First-principles data

PET-OMAD-S (machine-learned potential) run on CuBiS2 in R-3m finished: V/N = 26.7 A^3/atom [experiment: CuBiS2 (Pnma): volume 21.81 Å³/atom (diffraction)]
r2SCAN+rVV10 run on As1 Ca1 P1 Pd2 in I4mm, #107 finished: electronic density of states near the Fermi level (within about 0.2 eV) = 0.365 states/eV per atom
rVV10 run on ordered WSe0.5S0.5Te in Pm, #6 (remark: doubtful) finished: CBM effective mass = 0.64 m0
PBEsol run on Cl6 Rb1 Sb1 Sr1 in P312, #149 (remark: doubtful) finished: harmonic average of the effective mass of holes over crystal directions = 4.286 m0
evGW@r2SCAN run on orthorhombic silver sulphate finished: calculated band gap = 3.88 eV [experiment: optical gap 3.86 eV (at room temperature, by diffuse reflectance, on a polycrystalline sample)]
MACE-MPA-0+D3(BJ) (machine-learned potential) run on Au2GeO3 in Cc finished: formation energy per atom = -0.71 eV per atom
SCAN run on Ir1 La1 P1 in P63/mmc, #194 (remark: doubtful: the average over energy may be far from the value at the Fermi level itself, and can even change the other way) finished: electronic density of states near the Fermi level (within about 0.2 eV) = 0.785 states/eV per atom
r2SCAN run on Cd2 Hf1 O6 Sn1 in R3, #146, -3% biaxial strain in the (0001) plane finished: strain perpendicular to the (0001) plane = 3.535 %
Hartree-Fock run on ordered CdS0.25Se0.75 in Pmn21, #31 finished: V/N = 30.3 A^3/atom
PBEsol run on MgCuAgSiSe4 in I-4 (remark: doubtful) finished: εs = 10.6
LDA run on TaNbF8 in Cmmm finished: K0 = 75 GPa
PBEsol+U run on MgCd7SSe7 in P3m1 finished: calculated Eg^dir = 0.627 eV